{"formula": "Hf5SSe5Te4", "sg": "P3m1, no. 156", "xc": "HSE06+D3(BJ)", "theoretical bandgap [eV]": 0.00}
{"formula": "NiTi", "sg": "P-3", "case": "-1% biaxial strain in the (0001) plane", "xc": "DFT-PBEsol", "volume per atom [Å³ per atom]": 13.0, "measured": "unstrained NiTi (P-3): volume 13.66 Å³/atom (diffraction)"}
{"formula": "KNaThCl6", "sg": "Cm, no. 8", "xc": "MACE-MPA-0 (machine-learned potential)", "remark": "without LO-TO splitting", "highest phonon wavenumber at q = 0 (without LO–TO splitting) [cm-1]": 279}
{"formula": "Ru2Co4Cu", "sg": "R3m, no. 160", "xc": "DFT-PBEsol", "ΔEf [eV/atom]": 0.19}
{"formula": "MnCo5Tl6", "sg": "Cmmm, no. 65", "case": "(001) plane strained biaxially by +2%", "xc": "DFT-PBEsol", "unit-cell edge length a [Å]": 4.541, "unit cell dimension b [Å]": 13.89, "c-axis lattice parameter [Å]": 6.256, "volumetric mass density [g/cm³]": 13.26, "avg. NN distance rNN [Å]": 2.725, "minimum distance from Co to its nearest neighbors [Å]": 2.674}
{"formula": "La2Te2S", "sg": "R-3m", "case": "+3% biaxial strain in the (0001) plane, other dimensions held", "xc": "r2SCAN+D4", "orientationally averaged effective hole mass (harmonic average) [m₀]": 1.442, "ΔE vs. the undeformed cell [meV per atom]": 13.55, "⟨σ∥⟩ (tension positive) [GPa]": 1.879}
{"formula": "MgZn3S3Se", "sg": "Cm, no. 8", "xc": "DFT-r2SCAN", "compression modulus [GPa]": 70}
{"formula": "RuCoAg2Al6", "sg": "P3m1", "xc": "DFT-HSE06", "mean density of states in a window of roughly ±0.2 eV centred on EF [states/eV per atom]": 0.274}